{"compound": "FeCoB2", "space_group": "Pmn21", "method": "WC", "remark": "doubtful: it includes the strain energy of another functional's geometry", "formation energy [eV/atom]": -0.40}
{"compound": "trigonal AsAlN₂", "space_group": "No. 156", "method": "PET-OMat-S+D3(BJ) (machine-learned potential)", "remark": "without LO-TO splitting", "highest zone-center phonon [cm-1]": 839}
{"compound": "NaLaHf2O6", "space_group": "Amm2", "method": "PBE", "remark": "doubtful: it includes the strain energy of another functional's geometry", "formation energy [eV/atom]": -3.30}
{"compound": "orthorhombic ordered Si₀.₅Sn₀.₅", "space_group": "No. 44", "method": "PBE", "density [g/cm³]": 4.388, "mean distance to the nearest neighbour [Å]": 2.568, "lattice constant a [Å]": 4.247, "lattice constant b [Å]": 4.297, "lattice constant c [Å]": 18.27, "mean distance from the Sn site to its 4 nearest neighbours [Å]": 2.682}
{"compound": "tetragonal LiMnAs", "space_group": "No. 129", "system": "-0.5% biaxial strain parallel to (001)", "method": "PBE", "largest spin moment on one atom [μB]": 3.898, "measured": "unstrained LiMnAs (tetragonal, antiferromagnetic, P4/nmm): ordered moment = 3.72 μB (for Mn, 1.6 K, neutron powder diffraction)"}
{"compound": "antifluorite lithium telluride", "system": "[001] axis strained uniaxially by -1.5%", "method": "PBEsol", "lowest optical phonon at the zone centre (negative if imaginary) [cm⁻¹]": 260.4, "mean electronic relative permittivity": 5.125, "long-wavelength refractive index (mean over directions)": 2.264, "birefringence (extraordinary less ordinary index)": -0.009}
{"compound": "HfVTe₄", "system": "isolated sheet", "method": "PBEsol", "magnetic moment [μB/atom]": 0.24}
{"compound": "rhombohedral Ga₂PBr", "space_group": "No. 160", "method": "LDA", "calculated smallest direct gap [eV]": 1.402}
{"compound": "chromium sulfide bromide (CrSBr)", "system": "isolated sheet, uniaxial strain εyy = +1.2%, y in-plane and ⊥ shortest lattice vector", "method": "HSE06", "ionization potential [eV]": 7.10}
{"compound": "monoclinic lanthanum tantalate", "system": "[010] axis strained uniaxially by +1%", "method": "MS2", "remark": "doubtful", "electron effective mass [m_e]": 0.94}
{"compound": "BaSrZrNbO6", "space_group": "F-43m", "method": "r2SCAN", "volume [Å³/atom]": 14.0}
{"compound": "HfSe2", "system": "sheet, +1.6% uniaxial strain in its plane, at right angles to a shortest lattice vector", "method": "HSE06@PBE", "electron affinity [eV]": 4.58}
{"compound": "CdI2", "system": "sheet", "method": "PBEsol+D3(BJ)+SOC", "lowest optical phonon at the zone centre (negative if imaginary) [cm⁻¹]": 27.45}
{"compound": "beta-strontium disilicide", "method": "PET-OMAD-S (machine-learned potential)", "volume [Å³/atom]": 22.0, "measured": "volume = 22.63 Å³/atom (diffraction)"}
{"compound": "tetragonal Mn₂Cu₃", "space_group": "No. 139", "system": "[100] axis strained uniaxially by +1%", "method": "PBEsol", "magnetic moment [μB/atom]": 1.47}
{"compound": "monoclinic FeNbSe₄", "space_group": "No. 8", "system": "-0.5% biaxial strain parallel to (100)", "method": "LDA", "remark": "doubtful: it includes the strain energy of another functional's geometry", "energy relative to the unstrained cell [meV/atom]": -0.124}